Simulation summary

Crystal & Space group & Case & Theory & V/N [Å³/atom] & observed \\
\hline
ZrReBe & Pnma & - & PBEsol & 14.6 & - \\
LiMgH3 & Pnma & - & r2SCAN & 9.2 & - \\
AgIn2Te3I & Cm & - & r2SCAN+rVV10 & 35.5 & - \\
Ag3Co(CN)6 & P-31m & - & r2SCAN & 17.8 & - \\
TlF-II & - & - & r2SCAN & 21.9 & volume = 21.68 Å³/atom (diffraction) \\
RbAuBr2Cl & C2/m & - & r2SCAN+rVV10 & 30.9 & - \\
Rb3Nb2V3O14 & P31m & - & r2SCAN & 16.8 & - \\
PtO2 & R-3m & - & r2SCAN+rVV10 & 11.8 & - \\
NaPS2 & C2/c & - & r2SCAN & 24.0 & - \\
RbTaB2O6 & Ima2 & - & r2SCAN & 14.1 & - \\
(NO2)NO2Cl2F4 & P1 & - & r2SCAN+D4 & 16.0 & - \\
KAlSi2O6 & C2 & - & r2SCAN & 15.5 & KAlSi2O6 (I41/a): volume = 14.43 Å³/atom (diffraction) \\
TlAl2AsSe6 & P1 & - & r2SCAN+rVV10 & 26.7 & - \\
PbGaI5 & P4/n & - & r2SCAN+rVV10 & 41.9 & - \\
TlScTe3 & P21/c & - & r2SCAN & 35.1 & - \\
LiIO3 & P63 & - & r2SCAN+rVV10 & 12.9 & volume = 13.44 Å³/atom (diffraction) \\
KICl2 & Pbca & - & r2SCAN+rVV10 & 31.6 & KICl2 (P21/c): volume = 33.47 Å³/atom (diffraction) \\
FeB-type YNi & - & - & r2SCAN & 20.1 & volume = 20.34 Å³/atom (diffraction) \\
LiNi2Al3 & P-3m1 & - & r2SCAN & 12.1 & - \\
ScPtGa & Pnma & - & r2SCAN & 17.3 & - \\
NbRuAs & F-43m & - & r2SCAN & 17.4 & - \\
Na3BAs2 & R-3c & - & r2SCAN+rVV10 & 24.0 & - \\
Cs4HgS2 & P3m1 & - & r2SCAN+rVV10 & 45.0 & - \\
Co2AlB2 & Cmmm & spin polarization neglected & r2SCAN & 8.8 & - \\
YAlSe3 & C2/m & - & rev-vdW-DF2 & 26.8 & - \\
NaLi3WO5 & P21 & - & r2SCAN & 10.1 & - \\
KAlGe2O6 & P-31m & - & HSE06+D3 & 13.2 & - \\
Li7Mn2O6F3 & R-3 & - & r2SCAN+U & 8.1 & - \\
PtZnSn & F-43m & - & LDA & 18.8 & - \\
KNa(IO3)2 & P21 & - & r2SCAN & 16.7 & - \\
CaMo6S8 & R-3 & - & r2SCAN & 18.6 & - \\
Fr3BiBr6 & P42/m & - & r2SCAN+rVV10 & 39.9 & - \\